First-principles data

crystal; space group; method; remark; result; measured
ordered ZnS₀.₈Te₀.₂; Imm2, No. 44; Stillinger-Weber (force field); -; "G_Hill 31.17 GPa; VRH Young's modulus 83.80 GPa; maximum phonon frequency at Γ (simulation cell) 457.2 cm^-1; Poisson's ratio (Hill) 0.344; aggregate compressional wave velocity VP 5.422 km/s; polycrystalline transverse sound velocity 2.644 km/s"; -
ordered Cd₀.₂₅Hg₀.₃₇₅Zn₀.₃₇₅Se; P3m1, No. 156; Stillinger-Weber (force field); -; "G_Hill 24.66 GPa; VRH Young's modulus 64.76 GPa; C11 100.3 GPa; C12 43.73 GPa; C13 36.40 GPa; C33 88.13 GPa"; -
ordered Cd₀.₁₂₅Hg₀.₅Zn₀.₃₇₅Se; R3m, No. 160; PET-OMat-S (machine-learned potential); -; "G_Hill 18.16 GPa; VRH Young's modulus 48.12 GPa; C11 72.08 GPa; C12 31.73 GPa; C13 30.35 GPa; C33 84.78 GPa"; -
ordered Hf₀.₅Zr₀.₂₅Ti₀.₂₅O₂; Imm2, No. 44; DFT (PBEsol); -; "G_Hill 101.8 GPa; VRH Young's modulus 264.8 GPa; Poisson's ratio (Hill) 0.301; aggregate compressional wave velocity VP 7.029 km/s; polycrystalline transverse sound velocity 3.751 km/s"; -
TaMoN₂; Pmm2, No. 25; MACE-MPA-0 (machine-learned potential); -; "G_Hill 157.9 GPa; VRH Young's modulus 420.8 GPa; Poisson's ratio (Hill) 0.332; aggregate compressional wave velocity VP 7.214 km/s; polycrystalline transverse sound velocity 3.616 km/s; elastic Debye temperature θD 551.8 K"; -
Cs₂Li₄BiSb; Pmm2, No. 25; MACE-MPA-0 (machine-learned potential); -; "G_Hill 11.47 GPa; VRH Young's modulus 28.11 GPa; Poisson's ratio (Hill) 0.226; aggregate compressional wave velocity VP 2.897 km/s; polycrystalline transverse sound velocity 1.724 km/s; elastic Debye temperature θD 176.1 K"; -
SrAgO₂; P4/mmm, No. 123; MACE-MPA-0 (machine-learned potential); -; "G_Hill 40.77 GPa; VRH Young's modulus 104.9 GPa; C11 214.2 GPa; C12 78.99 GPa; C13 20.59 GPa; C33 120.7 GPa"; -
BaLaAgS₃; Cmcm, No. 63; SevenNet-l3i5 (machine-learned potential); -; "G_Hill 15.89 GPa; VRH Young's modulus 42.67 GPa; Poisson's ratio (Hill) 0.343; aggregate compressional wave velocity VP 3.657 km/s; polycrystalline transverse sound velocity 1.788 km/s; elastic Debye temperature θD 199.9 K"; -
SrMg2SbBi; P3m1; PET-OMAD-S (machine-learned potential); -; "G_Hill 22.62 GPa; VRH Young's modulus 56.05 GPa; C11 66.94 GPa; C12 21.94 GPa; C13 22.33 GPa; C33 55.67 GPa"; -
LaBiAl2O6; R3; DFT-LDA; -; "G_Hill 113.0 GPa; VRH Young's modulus 280.2 GPa; C11 356.4 GPa; C12 122.5 GPa; C13 77.69 GPa"; -
Be2Zn2Se3S; Cm; PET-MAD-S 1.6+D3(BJ) (machine-learned potential); -; "G_Hill 44.07 GPa; VRH Young's modulus 110.6 GPa; maximum phonon frequency at Γ (simulation cell) 549.1 cm^-1; energy relative to the composition-weighted average of BeZnSe₂ and BeZnS₂ in their Cm forms 13.41 meV/atom; Poisson's ratio (Hill) 0.255; aggregate compressional wave velocity VP 5.375 km/s"; -
GaAl₅N₃P₃; P3m1, No. 156; PET-OMat-S (machine-learned potential); -; "G_Hill 58.39 GPa; VRH Young's modulus 148.9 GPa; C11 181.6 GPa; C12 59.35 GPa; C13 74.42 GPa; C33 224.4 GPa"; -
Nb₄GeC₂Sb; P6̄m2, No. 187; PET-OMAD-S (machine-learned potential); -; "G_Hill 84.89 GPa; VRH Young's modulus 219.3 GPa; C11 265.6 GPa; C12 117.9 GPa; C13 137.8 GPa; C33 263.5 GPa"; -
Zr₂AuGa; Cmmm, No. 65; PET-OMat-S (machine-learned potential); -; "G_Hill 41.18 GPa; VRH Young's modulus 110.3 GPa; Poisson's ratio (Hill) 0.339; aggregate compressional wave velocity VP 4.188 km/s; polycrystalline transverse sound velocity 2.068 km/s; elastic Debye temperature θD 257.4 K"; -
Hf₂CuB₂; Cmmm, No. 65; PET-OMAD-S (machine-learned potential); -; "G_Hill 110.2 GPa; VRH Young's modulus 270.6 GPa; Poisson's ratio (Hill) 0.228; aggregate compressional wave velocity VP 5.152 km/s; polycrystalline transverse sound velocity 3.057 km/s; elastic Debye temperature θD 434.8 K"; -
Cu2ZnPbS2Se2; Fmm2; PET-OMat-S (machine-learned potential); -; "G_Hill 21.65 GPa; VRH Young's modulus 57.77 GPa; Poisson's ratio (Hill) 0.334; aggregate compressional wave velocity VP 3.917 km/s; polycrystalline transverse sound velocity 1.956 km/s; elastic Debye temperature θD 230.4 K"; -
Rb₂SrO₂; P3̄m1, No. 164; PBEsol+D3; doubtful: it relaxed to a cell whose proportions differ from the given one's by over 8%; "G_Hill 15.53 GPa; VRH Young's modulus 38.70 GPa; C11 73.22 GPa; C12 18.44 GPa; C13 13.65 GPa"; -
ZrTiAg2Si4; P4mm; PET-OMAD-S (machine-learned potential); -; "G_Hill 67.78 GPa; VRH Young's modulus 172.7 GPa; C11 201.8 GPa; C12 129.4 GPa; C13 82.25 GPa; C33 172.6 GPa"; -
Zr₂VAl₃; R3̄m, No. 166; PET-OMat-S (machine-learned potential); -; "G_Hill 67.04 GPa; VRH Young's modulus 165.7 GPa; C11 187.1 GPa; C12 60.44 GPa; C13 64.50 GPa; C33 188.0 GPa"; -
ordered Hg₀.₇₅Cd₀.₂₅S₀.₅Se₀.₅; Cmm2, No. 35; PET-OMAD-S (machine-learned potential); -; "G_Hill 13.83 GPa; VRH Young's modulus 38.21 GPa; Poisson's ratio (Hill) 0.382; aggregate compressional wave velocity VP 3.163 km/s; polycrystalline transverse sound velocity 1.382 km/s; elastic Debye temperature θD 155.2 K"; -
Rb2CsNbO4; I-42m; DFT (PBEsol); -; "G_Hill 7.35 GPa; VRH Young's modulus 20.31 GPa; C11 46.76 GPa; C12 23.48 GPa; C13 26.86 GPa"; -
LiNaHgF₆; P312, No. 149; SevenNet-0 (machine-learned potential); doubtful: it relaxed to a cell whose proportions differ from the given one's by over 8%; "G_Hill 8.32 GPa; VRH Young's modulus 23.04 GPa; C11 53.65 GPa; C12 31.07 GPa; C13 22.77 GPa; C33 43.32 GPa"; -
La₂IrAg; P4/mmm, No. 123; MACE-MPA-0 (machine-learned potential); -; "G_Hill 20.87 GPa; VRH Young's modulus 57.24 GPa; C11 101.7 GPa; C12 58.06 GPa; C13 60.60 GPa; C33 104.8 GPa"; -
PbCd₃SeS₃; Cm, No. 8; SevenNet-0+D3(BJ) (machine-learned potential); -; "G_Hill 7.95 GPa; VRH Young's modulus 22.57 GPa; maximum phonon frequency at Γ (simulation cell) 259.6 cm^-1; energy relative to the composition-weighted average of PbCd₃Se₄ and PbCd₃S₄ in their I4̄2m forms -1.083 meV/atom; Poisson's ratio (Hill) 0.419; aggregate compressional wave velocity VP 3.278 km/s"; -
RbBiSeTe; R3m, No. 160; MACE-MPA-0 (machine-learned potential); -; "G_Hill 12.87 GPa; VRH Young's modulus 32.35 GPa; C11 47.49 GPa; C12 13.24 GPa; C13 12.04 GPa; C33 33.14 GPa"; -
Ni₃V₂O₈ (nickel orthovanadate); P1̄, No. 2; DFT (PBEsol); -; "G_Hill 32.95 GPa; VRH Young's modulus 84.01 GPa; maximum site-projected spin moment 1.447 μB; Poisson's ratio (Hill) 0.275; aggregate compressional wave velocity VP 4.777 km/s; polycrystalline transverse sound velocity 2.663 km/s"; Ni3V2O8 (Cmce): ordered moment = 2.28 μB (single crystal, for Ni, 0.1 K, single-crystal neutron diffraction)
ZrRu2Ge; Fm-3m; PET-OMAD-S (machine-learned potential); -; "G_Hill 102.7 GPa; VRH Young's modulus 265.6 GPa; C11 373.5 GPa; C12 134.3 GPa; C44 92.78 GPa; Poisson's ratio (Hill) 0.293"; -
TiNbRu₂; Fm3̄m, No. 225; PET-OMAD-S (machine-learned potential); -; "G_Hill 71.28 GPa; VRH Young's modulus 193.4 GPa; C11 305.7 GPa; C12 184.1 GPa; C44 79.30 GPa; Poisson's ratio (Hill) 0.356"; -
K₂Mg₂SbBi; P4mm, No. 99; DFT (PBEsol); -; "G_Hill 14.28 GPa; VRH Young's modulus 35.47 GPa; C11 53.21 GPa; C12 7.29 GPa; C13 13.15 GPa"; -
TiPtRu₂; P4/mmm, No. 123; PET-OMat-S (machine-learned potential); -; "G_Hill 122.1 GPa; VRH Young's modulus 312.8 GPa; C11 349.2 GPa; C12 180.6 GPa; C13 183.6 GPa; C33 344.3 GPa"; -
Ag2InGaO4; P-6m2; PET-MAD-S 1.6 (machine-learned potential); -; "G_Hill 33.19 GPa; VRH Young's modulus 91.97 GPa; C11 192.4 GPa; C12 89.66 GPa; C13 79.41 GPa; C33 357.2 GPa"; -
PbZn₃Te₄; P4̄3m, No. 215; optB88-vdW; doubtful: the pseudopotential, basis or grid may have caused an error; "G_Hill 1.67 GPa; VRH Young's modulus 4.94 GPa; C44 0.33 GPa"; -